monoclinic Mn1 S4 Sn1 in P2/m / optB88-vdW / net magnetization: 0.49 Bohr magnetons per atom
rhombohedral Ag2 Sr1 Zn1 in R-3m / N12 / computed band gap Eg: 0.00 eV
orthorhombic Hg1 P2 in Pna2_1, +1.5% strain applied along the [001] axis / r2SCAN / average volume per atom: 23.2 Å³ per atom
tetragonal Fe6 Ge1 Zn1 in P4/mmm, (001) plane strained biaxially by -1.6% / OFR2 / net magnetization: 1.77 Bohr magnetons per atom
tetragonal Cd2 Si1 Te4 in I-42m / PBEsol (remark: without LO-TO splitting) / highest phonon wavenumber at q = 0 (without LO–TO splitting): 359 cm⁻¹
rhombohedral Mg1 Pb4 S5 in R3m / HSE06 / average volume per atom: 32.1 Å³ per atom
tetragonal As1 La1 Mo1 N1 in P4/nmm, constrained to the LaRuNAs lattice / r2SCAN / DOS near EF (about ±0.2 eV): 0.569 states/eV per atom
tetragonal Ga1 Pt2 Sc3 in P4/mmm / r2SCAN+SOC / DOS near EF (about ±0.2 eV): 0.477 states/eV per atom
trigonal Al4 B1 Ga3 N8 in P3m1 / DD-PBE0 / computed smallest direct gap: 4.814 eV
WMoRh2 in P4/mmm / LDA / DOS near EF (about ±0.2 eV): 0.473 states/eV per atom / average vF: 7.271 10⁵ m/s
Ti2GeO in R-3m / SevenNet-0 (machine-learned potential) / lowest optical phonon frequency at Γ (imaginary shown as negative): 104.0 cm⁻¹
hexagonal Au1 Cu3 in P6_3/mmc / EAM (force field) / average volume per atom: 13.2 Å³ per atom; vs measured: Au1 Cu3 (Pm-3m): volume 13.08 Å³/atom (diffraction)
cubic Ag1 Mg1 Pt1 Zn1 in F-43m / rMS-RPBEl / average volume per atom: 15.7 Å³ per atom
cubic Sn1 V6 W1 in Pm-3 / r2SCAN+SOC / DOS near EF (about ±0.2 eV): 0.828 states/eV per atom
hexagonal N1 Sc2 in P6_3mc, (11-20) plane strained biaxially by +2.4% / PBEsol (remark: without LO-TO splitting) / highest phonon wavenumber at q = 0 (without LO–TO splitting): 468 cm⁻¹
MgCd4Se2Te3 in R3m / r2SCAN / orientationally averaged effective hole mass (harmonic average): 0.312 m₀
orthorhombic Cu1 Ru1 in Amm2 / PBEsol / bulk modulus: 247 GPa
monoclinic Co1 Ni1 Zr2 in P2_1/m, (001) plane strained biaxially by +1% / r2SCAN / average volume per atom: 16.3 Å³ per atom
TlMgBiBr6 in P312 / HSE06 / computed band gap Eg: 3.92 eV
orthorhombic Mg3 Se2 Te1 in Imm2 / PBEsol / me*: 0.18 m₀
rhombohedral La1 O6 Ra2 Sb1 in R-3, constrained to the Ra2LaBiO6 lattice / SOGGA / total (electronic + ionic) dielectric constant: 36.3
tetragonal Bi4 K1 Rb3 Sr4 in I4mm, (001) plane strained biaxially by +1.2% / PBEsol / lowest optical phonon frequency at Γ (imaginary shown as negative): 21.69 cm⁻¹
cubic Al4 Cd1 O8 Zn1 in F-43m / r2SCAN / lowest optical phonon frequency at Γ (imaginary shown as negative): 159.2 cm⁻¹
ScGe2 in Cmcm, +2.4% uniaxial strain along [001] / LDA / lowest optical phonon frequency at Γ (imaginary shown as negative): 87.55 cm⁻¹
In2Ga4PBi5 in P3m1 / r2SCAN+SOC / formation energy: -0.03 eV atom⁻¹
monoclinic Ca4 Cd1 Sr1 Te6 in C2/m / HISS+SOC (remark: without LO-TO splitting) / highest phonon wavenumber at q = 0 (without LO–TO splitting): 206 cm⁻¹
Pb4CdSTe4 in R-3m, +1.6% biaxial strain in the (0001) plane / r2SCAN / total energy per atom referenced to zero strain: 3.372 meV/atom / direction-averaged in-plane stress σip (positive for tension): 1.050 GPa
Na2In2OSe3 in C2 / MACE-MPA-0+D3(BJ) (machine-learned potential) / lowest optical phonon frequency at Γ (imaginary shown as negative): 54.33 cm⁻¹
tetragonal Br1 Cl3 Cs1 Mg1 Rb1 in I4mm / vdW-DF2 / formation energy: -2.34 eV atom⁻¹
rhombohedral Pt2 Si1 Sn1 Zr2 in R3m / PET-OMat-S (machine-learned potential) / bulk modulus: 143 GPa
cubic zinc(II) oxide in F-43m, -0.8% strain applied along the [110] axis / HSE06 / computed band gap Eg: 2.37 eV; vs measured: unstrained ZnO (zinc blende, F-43m): band gap 3.27 eV
tetragonal Co1 P2 Y1 in I-4m2 / PBEsol / single-crystal elastic constant C13: 96.55 GPa / single-crystal elastic constant C33: 216.1 GPa / single-crystal elastic constant C44: 97.97 GPa / ν_VRH: 0.251 / polycrystalline P-wave velocity: 6.789 km s⁻¹ / vt (polycrystal): 3.912 km s⁻¹